[PET-OMat-S (machine-learned potential)] In2Al2AsSb3 (#42): mean atomic volume = 31.4 Å3/atom
[MACE-MPA-0 (machine-learned potential)] IrCo3Ni4Ge4 (#156): mean atomic volume = 12.3 Å3/atom
[r²SCAN+D3(BJ)] IrAsO2F6 (Cmmm): mean atomic volume = 13.0 Å3/atom
[MACE-MPA-0+D3(BJ) (machine-learned potential)] Ca2MoO5 (#107): mean atomic volume = 17.1 Å3/atom
[r2SCAN] Pb3ZrTiRuO9 (Amm2), -1.2% biaxial strain in the (100) plane: mean atomic volume = 13.0 Å3/atom
[MACE-MPA-0 (machine-learned potential)] Cu2HgTiSe2Te2 (#5): mean atomic volume = 27.1 Å3/atom
[PBEsol] Nb2MnIn (#123), (001) in-plane biaxial strain of -1%: mean atomic volume = 16.4 Å3/atom
[LDA] Sc2Ti2BiSb (#107): mean atomic volume = 20.4 Å3/atom
[optB88-vdW] Nb5Cd (#65): mean atomic volume = 18.6 Å3/atom
[HSE06+D3] GeH3F (#14): mean atomic volume = 13.7 Å3/atom
[r²SCAN+D3(BJ)-ATM] C10H6Cl2N2S2 (#2), external pressure of 1 GPa: mean atomic volume = 11.7 Å3/atom [lab value: C10H6Cl2N2S2 (P-1) at ambient pressure: volume 12.72 Å³/atom (153 K, diffraction)]
[r²SCAN+D3(BJ)] Mg3Sn2ZnO6 (#99), external pressure of 1.5 GPa: mean atomic volume = 14.8 Å3/atom
[PET-OMat-S (machine-learned potential)] Cr2MoNb2N5 (#1): mean atomic volume = 9.9 Å3/atom
[SG4] Li3SeH (#221): mean atomic volume = 11.8 Å3/atom
[MACE-MPA-0 (machine-learned potential)] W2Mo2CrN5 (#156), external pressure of 10 GPa: mean atomic volume = 9.5 Å3/atom
[PBEsol] PdNi2InSb (#156): mean atomic volume = 16.1 Å3/atom